## KInThCl6 (P-62c)
r2SCAN+rVV10 results
highest Γ-point phonon frequency without LO–TO splitting: 262 cm-1
wavenumber of the most intense Raman band: 262 cm-1
Raman scattering efficiency of the strongest peak above 50 cm⁻¹: 344.7 10⁻⁹ per cm and steradian
fraction of the total integrated Raman intensity in the strongest peak: 29 %
Raman efficiency summed over all non-longitudinal modes above 50 cm⁻¹: 1191.4 10⁻⁹ per cm and steradian

## Ge<sub>5</sub>P<sub>12</sub>Se<sub>5</sub> (P2<sub>1</sub>/m)
r2SCAN+rVV10 results
ΔE<sub>f</sub>: 0.0 eV atom⁻¹

## Sr<sub>21</sub>La<sub>6</sub>O<sub>26</sub> (R3m)
r²SCAN results
mass density: 5.50 g/cm3
E<sub>hull</sub> (compound itself excluded from the hull): 73 meV/atom
energy of cohesion: 5.43 eV atom⁻¹
density of states at the Fermi energy: 0.18 per eV per atom

## LiZnGaGeP<sub>2</sub>S<sub>2</sub> (P-4)
r²SCAN results
average sound velocity v<sub>m</sub>: 3.48 km s⁻¹
fastest elastic wave speed in any crystal direction: 6.22 km s⁻¹
slowest speed of sound in any crystal direction: 2.70 km s⁻¹
longitudinal acoustic impedance of the polycrystalline aggregate: 19.7 MRayl
Cahill–Watson–Pohl κ<sub>L</sub>,min at T = 300 K: 0.81 W m-1 K-1

## SrWON2 (Pca21)
r2SCAN+rVV10 results
net magnetic moment μ: 0.0 Bohr magnetons per atom

## La<sub>2</sub>O<sub>2</sub>S (P-3m1), temperature: 300, grain: 20
Boltzmann equation in PET-MAD, on a structure that the potential relaxed and DFT didn't results
κ<sub>C</sub>/(κ<sub>P</sub> + κ<sub>C</sub>) at 300 K (phonon BTE, ML potential): 1.00 %
τ<sub>4ph</sub>⁻¹/τ<sub>tot</sub>⁻¹ for heat-carrying phonons at T = 300 K (machine-learned potential, Boltzmann equation): 4.0 %
cutoff MFP giving half of the total lattice thermal conductivity at 300 K by the BTE with a machine-learned force field: 68.2 nm
a-axis lattice thermal conductivity at 300 K (BTE, machine-learned potential): 9.87 W m-1 K-1
b-axis lattice thermal conductivity at 300 K (machine-learned interatomic potential, phonon BTE): 9.87 W m-1 K-1
lattice contribution to the c-axis thermal conductivity at 300 K from Boltzmann transport theory with a machine learning potential (MLP): 8.11 W m-1 K-1
experiment: thermal conductivity 0.05 W/(cm K) (hexagonal, single crystal)

## BaFe<sub>2</sub>Sb<sub>2</sub> (I4/mmm)
r²SCAN results
volume per atom: 26 Å³ per atom

## YZr<sub>3</sub>Rh<sub>3</sub>PtSb<sub>4</sub> (R3m)
r²SCAN results
mass density: 8.70 g/cm3
E<sub>hull</sub> (compound itself excluded from the hull): 21 meV/atom
energy of cohesion: 5.62 eV atom⁻¹

## alpha-Zn3(PO4)2 (C2/c), temperature: 300
HSE results
component of the lattice thermal conductivity tensor along c at 300 K (DFT-HSE06, BTE): 2.83 W m-1 K-1

## SrMn(CO<sub>3</sub>)<sub>2</sub> (P-1)
r2SCAN+U results
ΔE<sub>f</sub>: -2.2 eV atom⁻¹

## Ca<sub>3</sub>Zn<sub>3</sub>Sb<sub>4</sub> (I-43d)
HSE results
calculated bandgap energy: 1.0 eV

## alpha-PbO2-type GeO<sub>2</sub>, temperature: 300, grain: 20
r²SCAN results
lattice contribution to the thermal conductivity at 300 K, maximized over direction (Boltzmann equation, r2SCAN functional): 31.23 W m-1 K-1
isotopically pure average lattice thermal conductivity at 300 K (r2SCAN, BTE): 30.07 W m-1 K-1
four-phonon scattering fraction for heat-carrying modes at 300 K from the Boltzmann transport equation with r2SCAN: 1.8 %
phonon mean free path at which the normalized cumulative κ<sub>L</sub> reaches 0.5 (BTE with r2SCAN, T = 300 K): 77.3 nm
κ<sub>L</sub> along a at 300 K (BTE, r2SCAN): 30.33 W m-1 K-1
BTE-calculated b-direction phonon thermal conductivity κ<sub>ph</sub> at 300 K in r2SCAN: 25.15 W m-1 K-1
experiment: GeO2 (P42/mnm): thermal conductivity 52.9 W/(m K) (film, 1100 nm, along c, 300 K, time-domain thermoreflectance)

## TlInSe<sub>2</sub> (R3m)
r²SCAN results
compression modulus: 45 GPa

## Cu<sub>2</sub>Ag<sub>2</sub>Sn (R-3m)
r2SCAN+rVV10 results
net magnetic moment μ: 0.0 Bohr magnetons per atom

## Fe4CoGa2 (R-3m), (01-18) surface
r²SCAN results
surface energy per unit area: 1.9 J/m²

## CaCu<sub>2</sub>Al (Pna2<sub>1</sub>)
GGA-PBEsol results
compression modulus: 78 GPa

## AgCuHgZnBr<sub>6</sub> (C2)
r2SCANh results
net magnetic moment μ: 0.0 Bohr magnetons per atom

## Cs<sub>2</sub>NaAs<sub>3</sub>O<sub>9</sub> (P2<sub>1</sub>/c)
Boltzmann equation in r2SCAN results
average relative linewidth ⟨Γ/ω⟩ at 300 K from the r2SCAN phonon Boltzmann equation: 23.40 %

## (130) Ga<sub>2</sub>Te<sub>5</sub> surface (Cmc2<sub>1</sub>)
r2SCAN+rVV10 results
surface energy per unit area: 0.4 J/m²

## Y4Rh3PtBiTe3 (R3m)
r2SCAN+rVV10 results
mass density: 8.65 g/cm3
E<sub>hull</sub> (compound itself excluded from the hull): 32 meV/atom
energy of cohesion: 5.44 eV atom⁻¹

## SmY<sub>2</sub>Ta<sub>3</sub>O<sub>12</sub> (P2/c)
r²SCAN results
static relative permittivity: 16

## CoNiGa<sub>8</sub> (P4/mmm)
r²SCAN results
volume per atom: 17 Å³ per atom

## MgPtGe (Pnma)
isotropic Eliashberg theory in r2SCAN results
superconducting critical temperature T<sub>c</sub> (isotropic Migdal–Eliashberg, r2SCAN): 0.8 K

## LiPt<sub>2</sub>Al<sub>4</sub> (R-3m)
GGA-PBEsol results
volume per atom: 15 Å³ per atom